At the DFT (PBEsol) level, In3GaSbAs3 [Amm2] shows a bulk elastic modulus of 54 GPa. According to DFT (LDA), Ca5STe4 [I-4m2, No. 119] has a heat of formation of -1.5 eV per atom. At the hybrid DFT (HSE06) level, AgCu4Ta [F-43m, No. 216] (remark: without LO-TO splitting) shows an ω_max(Γ) of 352 cm^-1. According to MACE-MPA-0 (machine-learned potential), Ba2Pt3 [R-3m, No. 166] has a bulk elastic modulus of 60 GPa. At the DFT (r2SCAN) level, AlLaZn3 [I4mm, No. 107] shows a N(E) within ~0.2 eV of EF of 0.399 states/eV per atom, a directionally averaged bare plasma frequency of 5.302 eV, a ħω_p,ab of 5.208 eV, a c-axis unscreened plasma energy of 5.484 eV, a direction-averaged ρλ of 13.45 10⁻¹⁶ Ω m² and a bulk resistivity × MFP, basal plane of 13.78 10⁻¹⁶ Ω m². At the DFT (PBEsol) level, Cu2LaNi3 [P6/mmm, No. 191] ((0001) biaxial strain, ε = -2.4%) shows a calculated electronic band gap of 0.0 eV. When unstrained Cu2LaNi3 (Haucke compound, P6/mmm) is measured, the band gap is 0 eV (a metal, no gap). At the DFT (PBEsol) level, Zn2Ni3In [R-3m] shows a mean atomic volume of 14 A^3/atom. At the DFT (PBEsol) level, AlAs3Ga3P [Amm2, No. 38] (remark: without LO-TO splitting) shows an ω_max(Γ) of 374 cm^-1. According to DFT (r2SCAN), α-NaS has a mean atomic volume of 22 A^3/atom. When NaS (R-3m) is measured, the volume is 26.23 Å³/atom (diffraction). At the hybrid DFT (HSE06) level, Al5As2Sb3 [R3m, No. 160] shows an electron band mass of 0.17 m0. According to B3LYP, BClMg2N2 [C2/c, No. 15] (using the Mg2BN2Br cell parameters) (remark: without LO-TO splitting) has an ω_max(Γ) of 1709 cm^-1. At the DFT (r2SCAN) level, AgZr6Al [P4/mmm] shows a calculated electronic band gap of 0.0 eV.